Computed values

- La2PdSi3 (Fmmm), neutral Pd vacancy, 24-atom cell: r2SCAN+SOC DOS within ~0.4 eV of E<sub>F</sub> 0.450 states/eV per atom
- Ag<sub>2</sub>NiGaF<sub>8</sub> (Cmmm, No. 65), (010) face, 3.7-Å-thick slab: r2SCAN surface energy σ 0.21 J/m2
- Sc<sub>2</sub>Si<sub>3</sub> (Fdd2, No. 43), (100) face, 4.5-Å-thick slab: r2SCAN mean distance to the closest neighbouring atom 2.530 Å, slab thickness d between the centres of the outermost atoms 3.471 Å, minimum interatomic distance 2.420 Å
- GaAl3N4 (P-4m2), Hg substituting for Al (site 2 of 2), 1 in 24: TM net μ<sub>spin</sub> per cell 1 Bohr magnetons, maximum site-projected spin moment 0.124 Bohr magnetons
- WMoS3Te (R3m), Sb substituting for Te, 1 in 4: HSE06+D3(BJ) computed max. energy gap near E<sub>F</sub> 0.418 eV, computed occupied-unoccupied gap 0.000 eV
- Sr<sub>2</sub>CuInO<sub>3</sub>S (P4/nmm, No. 129), Ba<sub>Sr</sub> (4-fold site), 1/8 substitution: HSE06 computed max. energy gap near E<sub>F</sub> 1.948 eV, computed occupied-unoccupied gap 1.948 eV [expt.: undoped Sr2CuInO3S (P4/nmm): band gap 2.29 eV (powder, diffuse reflectance)]
- AlSCl (P2<sub>1</sub>/m, No. 11), Zn<sub>Al</sub>, 1/8 substitution: rVV10 net μ<sub>spin</sub> per cell 1 Bohr magnetons, maximum site-projected spin moment 0.381 Bohr magnetons
- Ru<sub>6</sub>Pt (R-3m, No. 166): HSE12s computed E<sub>g</sub> 0.00 eV
- RhCoNiAl<sub>3</sub> (P4mm, No. 99), (110) face, 6.2-Å-thick slab: MACE-MPA-0 (machine-learned potential) surface energy σ 1.77 J/m2
- FrK<sub>2</sub>NbO<sub>4</sub> (I-42m, No. 121), neutral Fr<sub>i</sub>, 32-atom simulation cell, with respect to the elemental phases: optPBE-vdW (remark: doubtful: it includes the strain energy of another functional's geometry) defect formation enthalpy ΔH<sub>f</sub> 3.58 eV
- MgRuCoGe (F-43m, No. 216), (110) face, 6.3-Å-thick slab: SevenNet-l3i5 (machine-learned potential) surface energy σ 1.43 J/m2
- beta-yttrium pyrosilicate, Ba<sub>Y</sub>, 1/6 substitution: HSE06 (remark: doubtful: it includes the strain energy of another functional's geometry) ΔE<sub>sub</sub> 5.54 eV